According to LDA, TaCo2Al (space group P4/mmm) has a density of states within about 0.2 eV of the Fermi energy of 0.688 states/eV per atom and a mean Fermi speed of 3.863 10⁵ m/s. According to PBEsol, D022 NbGa3 has a density of states within about 0.2 eV of the Fermi energy of 0.159 states/eV per atom, a mean Fermi speed of 3.501 10⁵ m/s, a shear modulus (VRH average) of 97.86 GPa, a Hill-averaged Young's modulus of 237.6 GPa, a stiffness matrix element C11 of 261.8 GPa and a stiffness matrix element C12 of 108.3 GPa. At the r2SCAN+SOC level, A15 Ta3Au shows a density of states within about 0.2 eV of the Fermi energy of 1.276 states/eV per atom. At the PBE+D3(BJ) level, LaPb3 (space group Pm-3m) shows a density of states within about 0.2 eV of the Fermi energy of 0.620 states/eV per atom. According to PBEsol, C49 TiSi2 (space group Cmcm) has a density of states within about 0.2 eV of the Fermi energy of 0.263 states/eV per atom, a shear modulus (VRH average) of 116.6 GPa, a Hill-averaged Young's modulus of 274.2 GPa, a Poisson's ratio (Hill) of 0.176, a polycrystalline longitudinal elastic wave velocity vl of 8.463 km/s and an aggregate shear-wave velocity VS of 5.308 km/s. In experiments on TiSi2 (C49, Cmcm), the Young's modulus is 142 GPa (film, wafer curvature). In experiments on TiSi2 (Cmcm), the Poisson's ratio is 0.27 (film, substrate curvature and X-ray diffraction). In experiments on TiSi2 (Fddd), the shear modulus is 116.9 GPa (single crystal, Hill average of Nakamura's measured elastic constants), the longitudinal speed of sound is 8.63 km/s (at room temperature, from the elastic constants, on a single crystal) and the transverse speed of sound is 5.34 km/s (at room temperature, from the elastic constants, on a single crystal). At the LDA level, TaMo (space group P4/nmm) shows a density of states within about 0.2 eV of the Fermi energy of 0.597 states/eV per atom and a mean Fermi speed of 7.191 10⁵ m/s. According to rVV10, Pd has a density of states within about 0.2 eV of the Fermi energy of 2.283 states/eV per atom, a mean Fermi speed of 2.672 10⁵ m/s, a shear modulus (VRH average) of 40.14 GPa, a Hill-averaged Young's modulus of 111.2 GPa, a stiffness matrix element C11 of 190.1 GPa and a stiffness matrix element C12 of 147.4 GPa. Experiment gives it a shear modulus of 44 GPa (fcc), a Young's modulus of 121 GPa (fcc, 293 K, dynamic), a C11 of 227.1 GPa (single crystal, 300 K) and a C12 of 175.2 GPa (280 K). According to PBE, B2 ZrRu (space group Pm-3m) has a density of states within about 0.2 eV of the Fermi energy of 0.304 states/eV per atom, an unscreened plasma energy averaged over polarisation directions of 4.662 eV and a mean ρ0 × λ over crystal directions of 17.25 10⁻¹⁶ Ω m². At the PBEsol level, LaI (space group P63/mmc) shows a density of states within about 0.2 eV of the Fermi energy of 0.565 states/eV per atom, a mean Fermi speed of 3.823 10⁵ m/s, an unscreened plasma energy averaged over polarisation directions of 2.984 eV, a basal-plane Drude plasma energy ħω_p of 3.326 eV, a bare c-axis plasma frequency ωp,c of 2.143 eV and a mean ρ0 × λ over crystal directions of 26.24 10⁻¹⁶ Ω m². According to LDA, AuGaO2 (space group R-3m) has a density of states within about 0.2 eV of the Fermi energy of 0.082 states/eV per atom. At the LDA (VWN) level, ZrPt2Si2 (space group I4/mmm) shows a density of states within about 0.2 eV of the Fermi energy of 0.678 states/eV per atom. According to r2SCAN, ZrVB2 (space group P4/mmm) has a density of states within about 0.2 eV of the Fermi energy of 0.362 states/eV per atom and a mean Fermi speed of 6.607 10⁵ m/s. At the PBEsol level, hcp Zn (space group P63/mmc) (+2.4% strain applied along the [11-20] axis) shows a density of states within about 0.2 eV of the Fermi energy of 0.225 states/eV per atom, a mean Fermi speed of 12.95 10⁵ m/s, an unscreened plasma energy averaged over polarisation directions of 9.220 eV and a mean ρ0 × λ over crystal directions of 8.694 10⁻¹⁶ Ω m². In experiments on unstrained Zn (P63/mmc), the plasma energy is 10 eV. At the PBEsol level, NiCu2In (space group F-43m) shows a density of states within about 0.2 eV of the Fermi energy of 0.416 states/eV per atom, a mean Fermi speed of 8.252 10⁵ m/s, a stiffness matrix element C11 of 148.5 GPa, a stiffness matrix element C12 of 149.1 GPa, a stiffness matrix element C44 of 80.93 GPa and an unscreened plasma energy averaged over polarisation directions of 7.649 eV. At the PBEsol level, HfTi3Al2C2 (space group P3m1) shows a density of states within about 0.2 eV of the Fermi energy of 0.338 states/eV per atom, a shear modulus (VRH average) of 115.5 GPa, a Hill-averaged Young's modulus of 273.0 GPa, a stiffness matrix element C11 of 309.9 GPa, a stiffness matrix element C12 of 65.16 GPa and a stiffness matrix element C13 of 66.43 GPa. At the PBE level, rock-salt LaTe (space group Fm-3m) (-3% biaxial strain in the (111) plane) shows a density of states within about 0.2 eV of the Fermi energy of 0.555 states/eV per atom, a mean Fermi speed of 7.849 10⁵ m/s and an average in-plane stress (tensile positive) of -1.081 GPa. According to PBE, CaAl2Ga2 (space group P-3m1) has a density of states within about 0.2 eV of the Fermi energy of 0.462 states/eV per atom. According to PBE, rutile-type RuO2 (+0.5% strain applied along the [110] axis) has a density of states within about 0.2 eV of the Fermi energy of 0.605 states/eV per atom, an E_strain of 0.286 meV per atom and an applied uniaxial stress (σ > 0 for tension) of 2.047 GPa. According to vdW-DF-C09, CoGa3 (space group P4/mmm) has a density of states within about 0.2 eV of the Fermi energy of 0.509 states/eV per atom and a mean Fermi speed of 5.917 10⁵ m/s. At the PBE+D3(BJ)+SOC level, NiAs-type SnCu (space group P63/mmc) (+2.4% biaxial strain in the (0001) plane, other dimensions held) shows a density of states within about 0.2 eV of the Fermi energy of 0.328 states/eV per atom, a mean Fermi speed of 11.01 10⁵ m/s, an E_strain of 13.40 meV per atom and an average in-plane stress (tensile positive) of 4.616 GPa. According to LDA, D022 VAl3 (P = 12 GPa) (remark: doubtful) has a density of states within about 0.2 eV of the Fermi energy of 0.177 states/eV per atom. At the LDA level, NiCuAl2 (space group P-6m2) shows a density of states within about 0.2 eV of the Fermi energy of 0.367 states/eV per atom. At the optB88-vdW level, CrB-type YSi (space group Cmcm) shows a density of states within about 0.2 eV of the Fermi energy of 0.525 states/eV per atom. At the r2SCAN level, Cu shows a density of states within about 0.2 eV of the Fermi energy of 0.285 states/eV per atom, a mean Fermi speed of 11.42 10⁵ m/s, an unscreened plasma energy averaged over polarisation directions of 9.274 eV and a mean ρ0 × λ over crystal directions of 6.563 10⁻¹⁶ Ω m². In the lab, it shows a plasma energy of 8.9 eV. At the LDA level, TaWMo2 (space group Fm-3m) shows a density of states within about 0.2 eV of the Fermi energy of 0.463 states/eV per atom and a mean Fermi speed of 7.388 10⁵ m/s. According to AM05, hexagonal MoP (+0.8% strain applied along the [0001] axis) has a density of states within about 0.2 eV of the Fermi energy of 0.373 states/eV per atom, a mean Fermi speed of 6.440 10⁵ m/s, an unscreened plasma energy averaged over polarisation directions of 5.626 eV, a basal-plane Drude plasma energy ħω_p of 5.304 eV, a bare c-axis plasma frequency ωp,c of 6.220 eV and a mean ρ0 × λ over crystal directions of 10.95 10⁻¹⁶ Ω m². At the LDA level, TiMo3 (space group P2/m) (at the lattice parameters of WMo3) shows a density of states within about 0.2 eV of the Fermi energy of 0.802 states/eV per atom and a mean Fermi speed of 4.600 10⁵ m/s. At the PBEsol level, Au shows a density of states within about 0.2 eV of the Fermi energy of 0.285 states/eV per atom, a mean Fermi speed of 13.34 10⁵ m/s, a shear modulus (VRH average) of 23.66 GPa, a Hill-averaged Young's modulus of 67.91 GPa, a stiffness matrix element C11 of 192.6 GPa and a stiffness matrix element C12 of 166.1 GPa. In experiments on it, the shear modulus is 27 GPa (polycrystal, pure, annealed), the Young's modulus is 80 GPa, the C11 is 186 GPa (fcc, single crystal, 298 K) and the C12 is 157 GPa (fcc). According to PBEsol, fluorite-type PtIn2 has a density of states within about 0.2 eV of the Fermi energy of 0.376 states/eV per atom, a mean Fermi speed of 11.42 10⁵ m/s, an unscreened plasma energy averaged over polarisation directions of 7.815 eV and a mean ρ0 × λ over crystal directions of 9.457 10⁻¹⁶ Ω m². According to PBEsol, tetragonal CaSi2 has a density of states within about 0.2 eV of the Fermi energy of 0.262 states/eV per atom, an unscreened plasma energy averaged over polarisation directions of 4.034 eV, a basal-plane Drude plasma energy ħω_p of 4.407 eV, a bare c-axis plasma frequency ωp,c of 3.158 eV, a mean ρ0 × λ over crystal directions of 21.68 10⁻¹⁶ Ω m² and a basal-plane resistivity scaling figure of merit (ρ0λ) of 18.96 10⁻¹⁶ Ω m². According to PBEsol, WC-type TaN (+0.75% strain applied along the [1-100] axis) has a density of states within about 0.2 eV of the Fermi energy of 0.035 states/eV per atom, an E_strain of 1.065 meV per atom and an applied uniaxial stress (σ > 0 for tension) of 4.314 GPa. At the PBEsol level, CaC6 (space group Pm-3m) shows a density of states within about 0.2 eV of the Fermi energy of 0.533 states/eV per atom.